Task: estimate the r2SCAN result for MgNbRhZn (space group F-43m).
Answer: Fermi-level DOS projected onto Nb 4d orbitals (per eV per Nb atom) 0.27, Fermi-level DOS projected onto Rh 4d orbitals (per eV per Rh atom) 0.13 and Fermi-level DOS projected onto Zn 3d orbitals (per eV per Zn atom) 0.004

Q: What does r2SCAN give for L21 InMnPd2 (remark: metallic, and in good metals electrons carry most of the heat)?
A: The ratio of bulk to shear moduli (K/G) is 4.16, the compressional wave velocity is 4.30 km/s, the transverse acoustic velocity is 1.83 km/s, the mean acoustic wave velocity is 2.07 km/s, the Debye temperature θD is 244 K and the lower limit of lattice thermal conductivity is 0.69 W/(m·K).

Task: estimate the r2SCAN+rVV10 result for difluorobenzene (C6H4F2) (space group P21/c).
Answer: stiffness coefficient c44 2.9 GPa, stiffness coefficient c55 5.3 GPa, stiffness coefficient c66 6.8 GPa, stiffness coefficient c15 0.8 GPa, stiffness coefficient c25 -1.6 GPa and stiffness coefficient c35 2.1 GPa

Task: estimate the r2SCAN result for CdNi4Pr (space group F-43m).
Answer: ħω_p 3.16 eV, square root of the mean-square Fermi velocity 3.59 ×10⁵ m/s, ρ·λ 18.4 ×10⁻¹⁶ Ω m² and current spin polarisation P -30 %

Task: estimate the r2SCAN+rVV10 result for C15H12BF4N3O (space group P-1).
Answer: me* 4.60 m_e

Q: What does r2SCAN shifted to the HSE06 gap give for CdS14Si2Y6 (space group P3)?
A: The photon energy hν at the 1 per micron onset of direct absorption is 3.37 eV, the calculated excess of the optical onset over the energy gap is 0.42 eV, the photon energy hν at the 10 per micron onset of direct absorption is 3.72 eV, the direct contribution to the absorption coefficient at 589 nm is 0.00 per μm and the limiting efficiency of a 0.5-micrometre-thick solar cell based on the direct absorption spectrum is 2.7 %.

When Rb2GeF6 (P63mc) is measured, the volume is 16.35 Å³/atom (diffraction).
Q: What does r2SCAN give for cubic rubidium hexafluorogermanate?
A: The atomic volume is 17.1 Å³ per atom.

Q: What does r2SCAN+U shifted to the HSE06 gap give for Eu2ZnNiO6 (space group P21/c)?
A: The index of refraction along b at a wavelength of 589 nm is 2.79, the index of refraction at 10° to the a-axis for a wavelength of 589 nm is 2.81 and the n(589 nm) at 46° from c is 2.87.

Q: What does GW (G₀W₀@r2SCAN) give for antimony orthophosphate (SbPO4) (space group P21/m)?
A: The calculated energy gap is 6.62 eV.

Task: estimate the r2SCAN result for CInLa2Ru (space group P4/mmm).
Answer: average Bader charge of La 1.44 e, average Bader charge of Ru -0.48 e, average Bader charge of In -0.99 e and average Bader charge of C -1.41 e

Task: estimate the r2SCAN+rVV10 result for Rb2NaGaBi2 (space group Ibam).
Answer: mean atoms-in-molecules (AIM) basin volume for Rb 33.1 Å^3, mean atoms-in-molecules (AIM) basin volume for Na 10.9 Å^3, mean atoms-in-molecules (AIM) basin volume for Ga 22.2 Å^3 and mean atoms-in-molecules (AIM) basin volume for Bi 58.4 Å^3

Q: What does r2SCAN+rVV10 give for Bi3TeSe3 (space group P21/m)?
A: The mean atoms-in-molecules (AIM) basin volume for Bi is 26.2 Å^3, the mean atoms-in-molecules (AIM) basin volume for Te is 34.9 Å^3 and the mean atoms-in-molecules (AIM) basin volume for Se is 36.3 Å^3.

Task: estimate the r2SCAN result for Cd3F12Rb4Sr (space group Im-3m).
Answer: 4p-projected electron count per Rb site in the occupied bands 6.0, VBM-referenced center of mass of the occupied Rb 4p partial DOS -8.39 eV, 4d-projected electron count per Cd site in the occupied bands 9.9, VBM-referenced center of mass of the occupied Cd 4d partial DOS -5.11 eV, 2p-projected electron count per F site in the occupied bands 5.8 and VBM-referenced center of mass of the occupied F 2p partial DOS -1.94 eV

Q: What does r2SCAN give for CuIr2Sc3 (space group P4/mmm)?
A: The average Bader charge of Sc is 1.60 e, the average Bader charge of Ir is -1.77 e and the average Bader charge of Cu is -1.24 e.

Q: What does r2SCAN give for AuCu3-type In3Y (space group Pm-3m)?
A: The shear modulus G is 25.8 GPa, the modulus of elasticity in tension is 67.8 GPa, the Poisson's ratio ν is 0.31, the theoretical density is 7.33 g/cc, the B is 60.7 GPa and the universal anisotropic index is 0.01.

Task: estimate the r2SCAN result for ZnBeSe2 (space group Cm).
Answer: b-axis hole effective mass 0.39 m_e, hole effective mass mh* at 15° from [100] 1.2 m_e and hole effective mass at 15° from the normal to the ab plane 1.5 m_e

Q: What does r2SCAN+U give for Br8Mn2PuRb (space group P-3)?
A: The VBM-referenced center of mass of the occupied Pu 5f partial DOS is -0.80 eV, the 4p-projected electron count per Br site in the occupied bands is 5.5 and the VBM-referenced center of mass of the occupied Br 4p partial DOS is -2.00 eV.

Task: estimate the r2SCAN result for BaFeGe2 (space group C2/m).
Answer: nearest-neighbour Fe–Ge distance 2.46 Å and nearest-neighbour Ba–Ge distance 3.31 Å

Q: What does r2SCAN give for Y2PtSn (space group P21/m)?
A: The average Bader charge of Y is 1.71 e, the average Bader charge of Pt is -2.06 e and the average Bader charge of Sn is -1.35 e.

Task: estimate the r2SCAN result for Na2Mg(SeO4)2·2H2O (space group P-1).
Answer: stiffness coefficient c45 0.4 GPa, stiffness coefficient c46 -1.3 GPa and stiffness coefficient c56 3.5 GPa

Q: What does r2SCAN+rVV10 give for Li4Tb3ErTe8 (space group R-3m) (remark: 4f levels left out)?
A: The E_above_hull is 0.0 meV/atom, the theoretical density is 6.20 g/cc and the DFT+SOC formation energy is -1.511 eV atom⁻¹.

Task: estimate the r2SCAN result for Rh2Au3Zn4 (space group P-3m1).
Answer: mean ε2 over 800–2500 nm (interband only, no Drude term) 32

Task: estimate the r2SCAN result for Ta5Tc3 (space group P4/mmm).
Answer: 450 nm reflectance 58 %, 550 nm reflectance 58 %, 633 nm reflectance 58 % and 650 nm reflectance 58 %

Task: estimate the r2SCAN result for Ni8PdP2 (space group P-1).
Answer: atomic volume 11.1 Å³ per atom